Calculations on CsTlInH (Imm2) with r²SCAN+rVV10 yield a volume of 28.2 Å³ per atom.

Calculations on the Mg-Al compound MgAl2 (Fd-3m, cubic) with r2SCAN yield a volume of 18.4 Å³ per atom.

Calculations on CeGdO2Br2 (P4mm) with r²SCAN+rVV10 yield a volume of 20.4 Å³ per atom.

With r2SCAN, we obtain for RbCoC4O4 (C2/c) a volume of 19.1 Å³ per atom. In the lab, it shows a volume of 19.09 Å³/atom (diffraction).

Calculations on Y3Fe2Ir4 (P-1) with r2SCAN yield a volume of 17.4 Å³ per atom.

Calculations on the Ti-Ru-Ga compound Ti5Ru4Ga (P4/mmm, tetragonal) with r2SCAN yield a volume of 14.6 Å³ per atom.

Calculations on the Sr-Ir-Al compound Sr2Ir2Al (Immm, orthorhombic) with r2SCAN yield a volume of 22.7 Å³ per atom.

With r2SCAN, we obtain for the Zr-Fe-Au compound Zr6FeAu2 (P-62m, hexagonal) a volume of 20.2 Å³ per atom.

Calculations on potassium strontium nickel fluoride (K3SrNi2F9) (P-3m1, trigonal) with r²SCAN+U yield a volume of 15.3 Å³ per atom.

Calculations on KMnBrCl2 (P4/mmm, tetragonal) with r²SCAN+U+rVV10 yield a volume of 26.7 Å³ per atom.

Calculations on lithium cobalt oxide (Li2Co3O6) (Cc, monoclinic) with r²SCAN+U yield a volume of 8.8 Å³ per atom.

With r²SCAN+rVV10, we obtain for potassium protactinium uranium selenide (K4PaU3Se8) (R-3m, rhombohedral) a volume of 29.6 Å³ per atom.

Calculations on the Sr-Y-Cu compound SrYCu10 (Pmmm, orthorhombic) with r2SCAN yield a volume of 15.1 Å³ per atom.

With r²SCAN+U, we obtain for silver nickel fluoride (AgNiF3) (R-3c, rhombohedral) a volume of 12.2 Å³ per atom.

Calculations on the Pt-Ga-Sn compound Pt6GaSn (I-42m, tetragonal) with r2SCAN yield a volume of 15.6 Å³ per atom.

Calculations on rubidium thulium chloride (RbTmCl4) (C2/c, monoclinic) with r²SCAN+rVV10 yield a volume of 30.8 Å³ per atom.